BiGaTeO6 (space group P-31c), (11-24) slab / r²SCAN / surface energy γ: 0.91 J/m²
TaPd9In2 (space group P4/mmm), point defect C_i / r²SCAN / binding energy for single-C insertion: -1.09 eV / lattice volume expansion due to a single carbon interstitial: 6.8 Å^3 / change in total cell magnetisation on addition of one carbon atom: 0.00 Bohr magnetons
LaPaC2 (space group R-3m) / r2SCAN+rVV10 / magnetic moment: 0.00 μB/atom
Ca4SnSe2S3 (space group P4/nmm), point defect H_i / the study of a defect (r2SCAN, against HSE06's band edges) / mid-gap defect formation energy in the most favourable chemical-potential limit: 1.33 eV
Si3P2S3 (space group Fm-3m) / r²SCAN / shear modulus of elasticity: 12 GPa / elastic modulus (E): 30 GPa
KLiNi6Sb2O12 (space group C2/m) / r2SCAN+U / D_calc: 5.17 g/cm^3 / formation energy with respect to competing phases: 42 meV/atom
Ba16Ga6O (space group C2) / r²SCAN / max. atomic moment: 0.33 Bohr magnetons / magnetization: 0.00 T / Fermi-level spin polarization magnitude: 71 % / E(lowest non-FM order) − E(FM): 19 meV per magnetic atom
Fe2Si (space group P-3m1) / r²SCAN / D_calc: 7.33 g/cm^3 / formation energy with respect to competing phases: 28 meV/atom / cohesive energy: 4.87 eV/atom / total DOS at the Fermi energy: 0.27 per eV per atom [measured: Fe2Si (phase not stated): density 7 g/cm³]
AgRh2O4 (space group R-3m) / r2SCAN+rVV10 / K0: 108 GPa
RaTm2Se4 (space group Pnma) / r²SCAN / volume per atom: 28.9 Å³ per atom
Ce2MnN3 (space group Immm) / PBEsol / D_calc: 8.03 g/cm^3 / total DOS at the Fermi energy: 0.46 per eV per atom
Y2Zn4ThO4S5 (space group P-4m2) / r²SCAN / theoretical min. direct gap: 2.87 eV
Na6MgScAl3SnO12 (space group C2) / r²SCAN / shear modulus of elasticity: 87 GPa / elastic modulus (E): 214 GPa
actinium oxide (Ac2O3) (space group I-42d) / r²SCAN / volume per atom: 20.8 Å³ per atom [measured: Ac2O3 (P-3m1): volume 18.16 Å³/atom (diffraction)]
Hg3In2Te2O12 (space group Pn-3), (201) surface / r2SCAN+rVV10 (remark: may be polar) / surface energy γ: 1.35 J/m²
La2Cu(SeO3)4 (space group P21/c), (100) surface / r2SCAN+U+rVV10 / valence band maximum below the vacuum level: 6.71 eV